Calculated properties

1. TiSiC2 [R3m]: PET-OMat-S (machine-learned potential) elastic constant C44 31.53 GPa
2. Ga6P3As2Sb [P3m1]: PET-OMAD-S (machine-learned potential) elastic constant C44 30.43 GPa, Poisson's ratio (Hill average) 0.271, Vickers hardness (empirical estimate) 5.383 GPa, longitudinal speed of sound in a polycrystal 4.823 km/s, transverse speed of sound in a polycrystal 2.705 km/s, elastic Debye temperature 318.7 K
3. MnCo2Ni [P4mm]: PET-OMat-S (machine-learned potential) elastic constant C44 131.9 GPa, Poisson's ratio (Hill average) 0.175, longitudinal speed of sound in a polycrystal 5.093 km/s, transverse speed of sound in a polycrystal 3.197 km/s, elastic Debye temperature 471.5 K
4. wurtzite cadmium selenide [P63mc]: Stillinger-Weber (force field) elastic constant C44 28.93 GPa, Poisson's ratio (Hill average) 0.255, longitudinal speed of sound in a polycrystal 4.073 km/s, transverse speed of sound in a polycrystal 2.335 km/s, elastic Debye temperature 255.3 K; vs experiment: C44 13 GPa, Poisson's ratio 0.38 (polycrystal, 295 K, from pulse-echo speeds of sound), longitudinal speed of sound 3.86 km/s (single crystal, 300 K, piezoelectrically active mode), transverse speed of sound 1.622 km/s (polycrystal, 295 K, ultrasonic pulse-echo), Debye temperature 180 K
5. Cs3BiSbBr9 [P3m1]: PET-OMAD-S (machine-learned potential) elastic constant C44 6.28 GPa, Poisson's ratio (Hill average) 0.281, longitudinal speed of sound in a polycrystal 2.021 km/s, transverse speed of sound in a polycrystal 1.116 km/s, elastic Debye temperature 110.7 K
6. Zn5HgSe2Te4 [P3m1]: DFT-PBE (remark: doubtful) elastic constant C44 17.00 GPa, Poisson's ratio (Hill average) 0.319, longitudinal speed of sound in a polycrystal 3.438 km/s, transverse speed of sound in a polycrystal 1.774 km/s, elastic Debye temperature 193.2 K
7. BaSrRu2O6 [P4/mmm]: MACE-MPA-0 (machine-learned potential) elastic constant C44 67.39 GPa
8. Ti2Ru4PtAl3 [R3m]: PET-OMat-S (machine-learned potential) elastic constant C44 113.7 GPa, Poisson's ratio (Hill average) 0.276, longitudinal speed of sound in a polycrystal 6.168 km/s, transverse speed of sound in a polycrystal 3.432 km/s, elastic Debye temperature 470.9 K